Simulation summary

According to WC, half-Heusler TiPtGe (F-43m) (-1% uniaxial strain along [001]) has a volume of 17.5 Å³/atom.

At the PBEsol+D3 level, tetragonal AgCuHgSiS4 (I-4, No. 82) shows a volume of 19.6 Å³/atom.

According to SevenNet-0 (machine-learned potential), orthorhombic V6Mo3MnCr2 (Cmmm, No. 65) has a volume of 13.3 Å³/atom.

According to mBEEF, trigonal BaIrSiO6 (P312, No. 149) has a volume of 13.9 Å³/atom.

According to PET-OMAD-S (machine-learned potential), orthorhombic HfPdGe (Pnma, No. 62) has a volume of 16.5 Å³/atom.

At the DFT (r2SCAN) level, cubic CeAu2Cd (Fm-3m, No. 225) (remark: doubtful) shows a volume of 22.5 Å³/atom.

At the DFT-PBEsol level, tetragonal Ga2AlPAs2 (I-4m2, No. 119) shows a volume of 21.9 Å³/atom.

According to SevenNet-0 (machine-learned potential), Cs2SnBrCl3I2 (Fmm2) (+1% biaxial strain in the (100) plane) has a volume of 41.0 Å³/atom.

At the HSE12s level, orthorhombic Mg2Rh3In (Cmmm, No. 65) shows a volume of 15.1 Å³/atom.

At the DFT (LDA) level, hexagonal LaAgAs (P63/mmc, No. 194) shows a volume of 22.4 Å³/atom.

According to HISS, orthorhombic Be4Te3Se (Amm2, No. 38) (+3% equibiaxial strain in (010)) has a volume of 22.7 Å³/atom.

At the hybrid DFT (HSE06) level, monoclinic AlBiO3 (C2/m, No. 12) (+1% equibiaxial strain in (001)) shows a volume of 12.3 Å³/atom.

At the DFT-PBEsol level, rhombohedral NaGaO2 (R-3m, No. 166) (+2% equibiaxial strain in (0001)) shows a volume of 10.7 Å³/atom. In the lab, unstrained NaGaO2 (Pna21) shows a volume of 13.12 Å³/atom (diffraction).

At the PET-OMat-S (machine-learned potential) level, orthorhombic Sn3Si6C (Imm2, No. 44) (+3% equibiaxial strain in (001)) shows a volume of 22.9 Å³/atom.

According to SevenNet-0 (machine-learned potential), cubic TaCo2Al (Fm-3m, No. 225) (-1.5% equibiaxial strain in (001)) has a volume of 13.2 Å³/atom.

At the AM05 level, rhombohedral Sr3VBiO8 (R3m, No. 160) shows a volume of 15.6 Å³/atom.

According to hybrid DFT (HSE06), hexagonal HfB2 has a volume of 9.9 Å³/atom. When HfB2 (P6/mmm) is measured, the volume is 9.90 Å³/atom (diffraction).

According to DFT (r2SCAN), WCo (Pmma) (+0.75% biaxial strain in the (001) plane) has a volume of 12.9 Å³/atom.

At the SevenNet-l3i5 (machine-learned potential) level, Ag2CdGeTe4 (I-4) shows a volume of 33.5 Å³/atom.

At the DFT (LDA) level, monoclinic MgCd3Te4 (C2/m, No. 12) shows a volume of 25.8 Å³/atom.

At the DFT-PBEsol level, trigonal SbGa3P4 (P3m1, No. 156) shows a volume of 22.3 Å³/atom.

According to DFT (r2SCAN), orthorhombic ScAlN2 (Pmmn, No. 59) (+3% uniaxial deformation along [100]) has a volume of 10.1 Å³/atom.

At the DFT (r2SCAN) level, MgPtCuIn (F-43m) shows a volume of 16.2 Å³/atom.

At the WC level, Ga2Al2PAs3 (Fmm2) shows a volume of 22.3 Å³/atom.